Ge2Te3 (P-31m) / LDA / electronic density of states near the Fermi level (within about 0.2 eV) 0.416 states/eV per atom
La2Ni2Au (Cmmm), Ba substituting for La, 8.33% Ba / BEEF-vdW / electronic density of states near the Fermi level (within about 0.4 eV) 0.777 states/eV per atom
Zn7PdCa2 (P-4m2) / r2SCAN / lattice parameter a 4.133 Å / lattice constant c 10.80 Å
Li2Ta5NbO16 (Pc) / PBEsol / one-third of the trace of the high-frequency dielectric tensor 5.219 / directionally averaged long-wavelength refractive index 2.284
Al3Pt3ZrHf2 (Amm2) / HISS+SOC (remark: doubtful: the cells may differ in a second way, such as a distortion that only some of them made, so their differences needn't come from the stated change) / electronic density of states near the Fermi level (within about 0.4 eV) 0.440 states/eV per atom
Mg2Rh2Zn (P4/mbm) / r2SCAN+SOC / electronic density of states near the Fermi level (within about 0.4 eV) 0.519 states/eV per atom
AgNaC2 (P4/mmm) / HSE06 / lattice parameter a 3.783 Å / lattice constant c 5.327 Å / calculated density 3.374 g/cm³ / average nearest-neighbour interatomic distance 1.816 Å / average nearest-neighbor distance around Ag (CN = 2) 2.046 Å
Pb6Ni2SrBa (Amm2) / r2SCAN / ΔE_f -0.34 eV atom⁻¹
VHf2TaC4 (R-3m) / PET-OMAD-S (machine-learned potential) / ΔE_f -0.81 eV atom⁻¹
Au2RhSc (I4/mmm) / SevenNet-0 (machine-learned potential) (remark: doubtful: it relaxed to a cell whose proportions differ from the given one's by over 8%; without LO-TO splitting) / ω_max(Γ) 187 1/cm
14H-PbI2 (P3m1), sheet, 1 layer / HISS / calculated E_gap 3.52 eV; vs observed: PbI2 (R-3m): band gap = 2.98 eV (film, 1 layer, scanning tunnelling spectroscopy)
Hf2PSe2 (R-3m) / r2SCAN / electronic density of states near the Fermi level (within about 0.2 eV) 0.277 states/eV per atom
HgCd4S2Se3(11-20) surface (R3m), 6.4 Å film / BLYP (remark: doubtful: it includes the strain energy of another functional's geometry) / specific surface energy 0.25 J m-2
Ga8ZnNi6 (R-3) / N12 / calculated E_gap 0.00 eV
Ti2ZnAl (P4/mmm) / LDA (remark: doubtful: it includes the strain energy of another functional's geometry) / ΔE_f -0.32 eV atom⁻¹
Au2GaTe3 (Cc) / PBEsol / ΔE_f -0.11 eV atom⁻¹
Ga2Zn5La (Immm) / PBEsol / softest optical mode frequency at q = 0 (negative if unstable) -29.69 1/cm
NaGaGeS4 (I-4), Al substituting for Ge, 1 in 4 / TASK / total spin moment m_s of the cell 0.987 μB / largest local spin magnetic moment μ_spin 0.093 μB
Hg2SiS4(101) surface (I-42m), 10.1 Å film / LDA / calculated E_gap 1.51 eV
Cu2ScMg (Fm-3m) / TM / calculated E_gap 0.00 eV
HfZrAg (I4mm), (110) surface, 6.8 Å film / rev-vdW-DF2 / electronic density of states near the Fermi level (within about 0.2 eV) 1.552 states/eV per atom
SnZnPdIr (I-4m2), neutral Ir vacancy defect (Vac(Ir)), 32-atom cell, from the pure elements / r2SCAN / E_f 0.71 eV
ZrMoWO8 (Cc) / LDA (remark: doubtful: it includes the strain energy of another functional's geometry) / mixing enthalpy with respect to C2/c ZrMo2O8 and C2/c ZrW2O8 3.821 meV atom⁻¹
AuSbS2 (P-1), (100) surface, 10.7 Å film / MGGAC / ionization potential (IP) 6.09 eV